Calculations on AgCs2P [No. 63] with HSE06 yield a theoretical lowest direct bandgap of 1.61 eV, a mass density of 4.71 g/cm³ and a signed distance to the hull of all other phases (positive above) of -19 meV/atom.
Calculations on ordered Ba2CuHg0.5Zn0.5O4 [No. 139] with r2SCAN yield a theoretical lowest direct bandgap of 0.65 eV.
Calculations on Cd2K2O3 [No. 14] with HSE06 yield a theoretical lowest direct bandgap of 1.93 eV.
With r²SCAN+rVV10, we obtain for Bi4O5Se [P2/c] a theoretical lowest direct bandgap of 1.67 eV.
With r²SCAN+rVV10, we obtain for P2O5 [No. 43] a theoretical lowest direct bandgap of 6.41 eV.
With r²SCANh, we obtain for Ba2NH [No. 166] a theoretical lowest direct bandgap of 2.21 eV, a mass density of 5.01 g/cm³ and a signed distance to the hull of all other phases (positive above) of 10 meV/atom.
Calculations on BeGeF4 [No. 146] with HSE06+D3 yield a theoretical lowest direct bandgap of 6.60 eV, a mass density of 2.57 g/cm³ and a signed distance to the hull of all other phases (positive above) of 127 meV/atom.
Calculations on CoTl2LiCl6 [No. 225] with HSE06 yield a theoretical lowest direct bandgap of 2.37 eV.
Calculations on Ba2Sr2BiBr5 [Immm] with HSE06 yield a theoretical lowest direct bandgap of 1.83 eV.
With r2SCAN, we obtain for TaMgLiO4 [No. 74] a theoretical lowest direct bandgap of 3.71 eV.
Calculations on AcLiCs2Br6 [No. 225] with HSE06 yield a theoretical lowest direct bandgap of 5.55 eV.
In the lab, SnPbO3 (Fd-3m) shows a band gap of 2.8 eV (powder, UV-vis diffuse reflectance). With HSE06, we obtain for SnPbO3 [No. 62] a theoretical lowest direct bandgap of 3.16 eV.
With HSE06, we obtain for Hf2LaCsO6 [No. 26] a theoretical lowest direct bandgap of 5.06 eV.
With HSEsol, we obtain for CsCd2Cl5 [P-3m1] a theoretical lowest direct bandgap of 4.18 eV, a mass density of 3.91 g/cm³ and a signed distance to the hull of all other phases (positive above) of 12 meV/atom.
Calculations on Cs4Cu2O3 [Imm2] with PBEsol yield a theoretical lowest direct bandgap of 1.06 eV.
Calculations on Cs2FeAuF6 [Fm-3m] with r²SCAN+U yield a theoretical lowest direct bandgap of 1.74 eV.